Computed values

[r2SCAN+rVV10] Eu3Bi2S4F4 (I4/mmm): magnetisation = 0.91 T, spin polarisation at Fermi level = 84 %; vs experiment: saturation moment per atom = 1.291 μB (polycrystal, saturation value of a Brillouin fit to M(H) at 5 K)